First-principles data

triclinic C6H23N3NiO7S (P-1) / rVV10 / V/N 8.1 Å3/atom [observed: volume = 8.39 Å³/atom (293 K, diffraction)]
monoclinic C12H12S4 (P2_1/c), under an applied pressure of 2 GPa / r2SCAN+D3(BJ)-ATM (remark: doubtful: the cell isn't fully relaxed) / V/N 9.2 Å3/atom [observed: C12H12S4 (P21/c) at ambient pressure: volume = 10.66 Å³/atom (296 K, diffraction)]
trigonal Pb2Cd3SnS6 (P3m1) / LDA / V/N 21.4 Å3/atom
rhombohedral In4AlP4As (R3m), (11-20)-plane biaxial strain: -2% / GFN1-xTB (tight binding) / V/N 25.1 Å3/atom
Cs4Mg2SnSi (Amm2) / r²SCAN / V/N 45.2 Å3/atom
tetragonal ZrNb2Mn (P4/mmm), +1.5% uniaxial deformation along [110] / PBEsol / V/N 16.8 Å3/atom
Ni2Cu3Ag3Al2 (Pm) / PBEsol / V/N 13.5 Å3/atom
MgAg2SnSe4 (I-42m), -1.5% biaxial strain in the (110) plane / HSE06 / V/N 27.1 Å3/atom
rhombohedral CoNi3Ag4 (R3m) / PBEsol / V/N 13.6 Å3/atom
tetragonal La2Zn5In3 (P-4m2) / SOGGA / V/N 21.2 Å3/atom
tetragonal CHN (I4mm), at 0.5 GPa / PET-OMAD-S+D3(BJ) (machine-learned potential) / V/N 11.6 Å3/atom
rhombohedral ZrNb3Se8 (R-3m), (0001)-plane biaxial strain: -2.4% / rev-vdW-DF2 / V/N 22.1 Å3/atom
4H-ZnS (P63mc), +2% uniaxial strain along [0001] / SevenNet-l3i5 (machine-learned potential) / V/N 20.5 Å3/atom [observed: unstrained ZnS (4-layer polytype, P63mc): volume = 19.81 Å³/atom (diffraction)]
monoclinic tin(II) sulfide (P2_1/m) / PBEsol / V/N 23.0 Å3/atom [observed: SnS (Pnma): volume = 24.19 Å³/atom (diffraction)]
tetragonal Pt3AuPd2Cu6 (I4mm), (100)-plane biaxial strain: -1.5% / r²SCAN / V/N 13.4 Å3/atom
orthorhombic Ta3ZnN (Cmcm), under an applied pressure of 2 GPa / HISS / V/N 13.9 Å3/atom
rhombohedral Ge3Sc2Se3Te3 (R3m) / r2SCAN+rVV10 / V/N 26.3 Å3/atom
cubic tetramanganese nitride (Pm-3m), (110)-plane biaxial strain: +3% / SevenNet-l3i5 (machine-learned potential) / V/N 10.8 Å3/atom [observed: unstrained Mn4N (Pm-3m): volume = 11.57 Å³/atom (diffraction)]
CsRbBr2I4 (R-3m) / r²SCAN / V/N 44.6 Å3/atom
wurtzite ZnTe (P63mc) / LDA / V/N 26.7 Å3/atom [observed: volume = 27.59 Å³/atom (diffraction)]
orthorhombic LaPtGeSi (Cmcm) / PBEsol / V/N 19.9 Å3/atom
FePtSb6 (C2/m) / r²SCAN / V/N 24.6 Å3/atom
rhombohedral MgTiN2 (R-3m) / r²SCAN / V/N 9.8 Å3/atom
rhombohedral lithium antimonate (R-3c) / r²SCAN / V/N 10.4 Å3/atom [observed: LiSbO3 (Pnna): volume = 10.78 Å³/atom (diffraction)]
tetragonal Co8Li3ZnGe4 (I4/mmm) / r²SCAN / V/N 11.2 Å3/atom
MnCo3Ga2 (P-3m1), +2.4% uniaxial strain along [1-100] / r²SCAN / V/N 11.7 Å3/atom
rhombohedral bismuth / PET-OMat-S (machine-learned potential) / V/N 36.6 Å3/atom [observed: volume = 35.39 Å³/atom (diffraction)]
triclinic C14H14N4O6 (P-1), under an applied pressure of 6 GPa / r2SCAN+rVV10 / V/N 7.3 Å3/atom [observed: C14H14N4O6 (P-1) at ambient pressure: volume = 8.87 Å³/atom (100 K, diffraction)]
tetragonal Ca3AsBrCl2 (P4/mmm) / HSE06 / V/N 28.3 Å3/atom
orthorhombic Zr3GeP (Cmcm) / r2SCAN+rVV10 / V/N 19.9 Å3/atom
rhombohedral COSe (R3m) / LDA / V/N 19.9 Å3/atom
rhombohedral ZrTiPd2Si2 (R3m), (11-20)-plane biaxial strain: +0.8% / PET-OMat-S (machine-learned potential) / V/N 18.0 Å3/atom